We ran DFT-LDA on Co3Pd (space group Imm2) (remark: doubtful: it includes the strain energy of another functional's geometry) and found that its heat of formation is 0.11 eV/atom.

We ran r²SCAN on a substitutional Pb impurity at the In site (site 1 of 2) in InSc2N3 (space group Amm2) (1 in 4) (remark: doubtful: it includes the strain energy of another functional's geometry) and found that its substitution energy is 2.50 eV.

We ran DFT-LDA on Al2Cu (space group C2/m) and found that its calculated band-gap energy is 0.00 eV. In experiments on Al2Cu (Al2Cu type, I4/mcm), the band gap is 0 eV (a metal, no gap).

We ran PET-MAD-S 1.6+D3(BJ) (machine-learned potential) on the (101) surface of bct C (space group I4/mmm) (6.5 Å film, hydrogen-capped) and found that its surface formation energy with respect to the bulk and H2 molecules is -0.396 J/m^2.

We ran GGA-PBE on a neutral O monovacancy (site 6 of 6) in Pb3ZrTi2O9 (space group Pmm2) (30-atom cell, from the pure elements) and found that its E_f is 5.07 eV.

We ran WC on the (001) surface of BaLa2HfO6 (space group P2_1/c) (13.1 Å film) and found that its valence band maximum below the vacuum level is 3.71 eV.

When Ca6Ag6SbAsP4 (space group P-6) is calculated with r2SCAN+D3(BJ), the calculated band-gap energy is 0.00 eV.

We ran PET-OMat-S (machine-learned potential) on a substitutional Cl impurity at the S site in antifluorite K2S (1 in 8) and found that its substitution energy is -0.25 eV.

We ran HSEsol on GeBiSbTe4 (space group R3m) and found that its calculated band-gap energy is 0.60 eV. Experimentally, GeBiSbTe4 (trigonal, R-3m) has a band gap of 0.2 eV.

When rhombohedral CsGeBr3 (space group R3m) is calculated with DFT-LDA (remark: doubtful), the V/N is 31.6 Å3/atom.

We ran r²SCAN on the (111) surface of vacancy-ordered double perovskite Cs2MoCl6 (space group Fm-3m) (12.2 Å film) and found that its total magnetic moment per atom is 0.22 μB per atom.

When MnZn3 (space group P6_3/mmc) is calculated with PET-OMat-S (machine-learned potential), the V/N is 14.0 Å3/atom. In experiments on MnZn3 (Pm-3m), the volume is 14.38 Å³/atom (diffraction).

We ran GGA-PBE on ordered AlP0.75As0.25 (space group R3m) and found that its stiffness matrix element C13 is 39.62 GPa, its stiffness matrix element C33 is 156.6 GPa and its stiffness matrix element C44 is 39.85 GPa.

We ran DFT-LDA on SiGe2N4 (space group P2_1/m) and found that its V/N is 11.3 Å3/atom.

We ran GGA-PBEsol on the (100) surface of Ca3Au (space group Pnma) (3.9 Å film) and found that its density of electronic states g(E) within roughly 0.2 eV on either side of the Fermi level is 0.682 states/eV per atom.

We ran GGA-PBE on the (100) surface of ordered ZnS0.6Te0.4 (space group C2) (4.5 Å film) and found that its electron affinity is 3.21 eV.

We ran DFT-LDA on a nanosheet of BiSbSe3 (space group R3m) (1 layer) and found that its electron affinity is 5.28 eV.

We ran r²SCAN on a sheet of Nb4SiTe4 (space group Pbam) (2 layers) and found that its work function Φ is 4.93 eV.

We ran r²SCAN on ZrTi2N3 (space group Immm) and found that its density of electronic states g(E) within roughly 0.2 eV on either side of the Fermi level is 0.401 states/eV per atom.

We ran GGA-PBE on a nanosheet of PAsO4 and found that its electron affinity is 4.27 eV.

We ran GGA-PBEsol on the (11-20) surface of NiAs-type FeTe (8.0 Å film) and found that its density of electronic states g(E) within roughly 0.4 eV on either side of the Fermi level is 1.159 states/eV per atom, its spin polarization around the Fermi energy is -39.02 % and its largest on-site spin moment is 1.653 μ_B.

We ran GGA-PBE on rock-salt MnO (space group Fm-3m) (remark: not the ground state) and found that its unit-cell parameter a is 4.444 Å. Experiment gives it a = 4.446 Å (rocksalt, paramagnetic, 300 K, quoted from earlier experiment).

When Li2ScAg2 (space group C2/m) is calculated with GGA-PBE, the calculated band-gap energy is 0.00 eV.

When ordered W0.5Mo0.5 (space group Imma) is calculated with r²SCAN, the density of electronic states g(E) within roughly 0.2 eV on either side of the Fermi level is 0.474 states/eV per atom and the average band velocity magnitude at EF is 7.806 10⁵ m/s.